DFT results

According to r2SCAN+U+rVV10, orthorhombic Cu2Sc2O5(110) surface in Pna2_1 has an ionization potential (IP) of 4.95 eV. At the r2SCAN meta-GGA level, Eu4Hf13N21 in C2/m shows a formation energy of -1.81 eV per atom. According to r2SCAN+U+rVV10, the (110) surface of CaCu2O4 in I41/a has a surface energy of 1.70 J m⁻². At the HISS level, monoclinic LiCdZnGaO4 in Pc shows a theoretical E_g (HISS) of 4.02 eV and an offset of the lowest direct gap above the band gap calculated with HISS of 0.00 eV. According to r2SCAN meta-GGA, monoclinic Sc2NiSi2 in C2/m has a formation energy of -0.89 eV per atom. According to r2SCAN meta-GGA, trigonal Zn17Zr18N36 in P3m1 has a mass density of 6.12 g/cm3, an E_hull (compound itself excluded from the hull) of 56 meV atom⁻¹, a cohesive energy (E_coh) of 5.30 eV per atom and a density of states at the Fermi level of 0.25 per eV per atom. At the r2SCAN meta-GGA level, D023 MnPd3(114) surface in I4/mmm shows a work function of 4.76 eV. According to r2SCAN meta-GGA, a neutral Fe vacancy in SrFeGe2 in P21/m has a vacancy-induced change in total magnetic moment of 2.05 μB. According to r2SCAN meta-GGA, cubic Ni2B in Pa-3 has a volume of 9.3 A^3/atom. As measured, Ni2B (I4/mcm) has a volume of 8.82 Å³/atom (diffraction). According to r2SCAN+U, Li3VO4 in Pmn21 has a bulk elastic modulus of 70 GPa. According to r2SCAN meta-GGA, orthorhombic CsCuHfSe3 in Cmcm has a G-modulus of 24 GPa and a tensile modulus of 60 GPa. According to r2SCAN meta-GGA, the (102) surface of CaHf2N3 in Fddd has a work function of 1.84 eV. At the r2SCAN meta-GGA level, BaSc6Se9 in P-31m shows a mass density of 4.37 g/cm3, an E_hull (compound itself excluded from the hull) of 26 meV atom⁻¹, a cohesive energy (E_coh) of 5.06 eV per atom and a density of states at the Fermi level of 0.33 per eV per atom. At the r2SCAN meta-GGA level, orthorhombic Ga2Ge2S5(100) surface in Pna2_1 shows a surface energy of 0.40 J m⁻². At the HSE06 hybrid DFT level, tetragonal ordered Mg0.5Hg0.5SnAs2 in I-4 shows a theoretical E_g (direct) of 0.46 eV and a theoretical band gap in the presence of spin-orbit coupling of 0.34 eV. At the HSE06 hybrid DFT level, Zn2InNbN4 in Pmn21 shows a theoretical E_g (direct) of 3.37 eV and a theoretical band gap in the presence of spin-orbit coupling of 3.15 eV. At the r2SCAN meta-GGA level, AlF3 in R-3 shows a net magnetic moment μ of 0.00 μB per atom. At the r2SCAN+rVV10 level, triclinic Ac6PtI10 in P-1 shows a volume of 45.8 A^3/atom. According to r2SCAN meta-GGA, monoclinic SrCaMgTeO6(111) surface in Pc has a surface energy of 1.43 J m⁻². According to r2SCAN meta-GGA, tetragonal BaNb7O9 in P4/mmm has a G-modulus of 131 GPa and a tensile modulus of 328 GPa. At the r2SCAN+rVV10 level, trigonal ScBO in P-3m1 shows a volume of 11.9 A^3/atom. According to r2SCAN+rVV10, cubic Tl4TiS4 in P-43m has a volume of 28.1 A^3/atom. At the r2SCAN meta-GGA level, trigonal Ti3CdB5 in P-3m1 shows a volume of 10.3 A^3/atom. According to r2SCAN+U, rhombohedral Al3CrO6 in R3 has a mass density of 4.31 g/cm3. According to r2SCAN meta-GGA, V3Mo3Te2Se10 in P31m has a mass density of 6.03 g/cm3, an E_hull (compound itself excluded from the hull) of 72 meV atom⁻¹, a cohesive energy (E_coh) of 4.08 eV per atom and a density of states at the Fermi level of 0.25 per eV per atom. At the r2SCAN meta-GGA level, Sc9ThN10 in P4/m shows a volume of 12.1 A^3/atom. According to the study of adsorption in HSE06 (starting from r2SCAN's structures), tetragonal Sr3Ga2O6(001) surface in I4/mmm (slab: large) has an energy of adsorption of CO from the Heyd–Scuseria–Ernzerhof (HSE06) functional of -0.14 eV. At the r2SCAN+rVV10 level, monoclinic ScSb3Se6 in P2_1/c shows a net magnetic moment μ of 0.00 μB per atom. According to r2SCAN+rVV10, tetragonal GaSbO4 in P-42_1m has a net magnetic moment μ of 0.00 μB per atom. At the the study of doping limits (r2SCAN, against HSE06's band edges) level, hexagonal CsPmO2 in P6_3/mmc shows a VBM-referenced Fermi energy at the hole-doping limit of 0.67 eV and an E_CBM − E_pin for n-type doping of 0.61 eV. According to r2SCAN meta-GGA, monoclinic Cd15Zn16AlPTe31 in Cm has a G-modulus of 19 GPa and a tensile modulus of 50 GPa. At the r2SCAN+rVV10 level, Cs2Hf2CP2 in I4/mmm shows a G-modulus of 35 GPa and a tensile modulus of 82 GPa.